DFT results

r²SCAN0 gives ScInN2 (P4/mmm) a calculated E_gap of 2.59 eV.

GGA-PBEsol predicts that Al6P5As (P3m1) (at 2 GPa) has a calculated minimum direct band gap of 2.090 eV.

PW91 gives Mn5Si3-type Ta5Si3 (+2% biaxial strain in the (0001) plane) an average DOS within approximately ±0.4 eV of the Fermi level of 0.675 states/eV per atom.

MACE-MPA-0 (machine-learned potential) gives SnHfSi2O8 (Pm) a V/N of 10.2 Å^3/atom.

SCAN gives SrSn2 (P6/mmm) a V/N of 32.5 Å^3/atom.

GGA-PBEsol gives TaNb7C8 (Fmm2) (on the lattice of TaNb7N8) an average DOS within approximately ±0.4 eV of the Fermi level of 0.694 states/eV per atom.

rVV10 predicts that SnBiSbTe4 (R3m) (remark: without LO-TO splitting) has a highest Γ-point phonon frequency of 148 cm^-1.

r²SCAN+rVV10 predicts that FeBN2 (P-3m1) (at 8 GPa) has a calculated E_gap of 0.00 eV.

GGA-PBE predicts that RbPb2PBr2 (P-6m2) (-1% biaxial strain in the (0001) plane) (remark: without LO-TO splitting) has a highest Γ-point phonon frequency of 208 cm^-1.

PBE+D3(BJ) predicts that Ag2CaH2Cl2 (P4/mmm) has a lowest zone-center optical phonon frequency (negative if imaginary) of -831.5 cm^-1.

optB88-vdW gives GeIn3SbSe7 (P3m1) (-0.75% biaxial strain in the (0001) plane) (remark: doubtful: the gap is so narrow that the bands may be crossed or inverted) a calculated E_gap of 0.11 eV.

GGA-PBE predicts that Mg2HfGeO6 (R3) (remark: doubtful) has a direction-averaged hole mass m_h (harmonic mean) of 1.714 m_0.

optB88-vdW predicts that NaCl-type SrO has a V/N of 17.3 Å^3/atom. As measured, it has a volume of 17.18 Å³/atom (diffraction).

GGA-PBEsol gives cubic HfO2 (Fm-3m) (remark: doubtful: it includes the strain energy of another functional's geometry) a heat of formation of -3.64 eV atom⁻¹. In the lab, HfO2 (phase not stated) shows a formation enthalpy of -1114 kJ/mol, or -3.849 eV/atom (298 K).

GGA-PBE predicts that Cu2VN2Br (P-6m2) has an average DOS within approximately ±0.2 eV of the Fermi level of 0.621 states/eV per atom, a spin polarisation of the electronic states near the Fermi level of -7.55 % and a max. atomic spin moment m_s of 0.552 Bohr magnetons.

MACE-MPA-0+D3(BJ) (machine-learned potential) predicts that SnSSe (P2/m) (+3% uniaxial strain along [001]) has an E_strain of 6.383 meV/atom and an axial stress under uniaxial loading (tensile positive) of 2.812 GPa.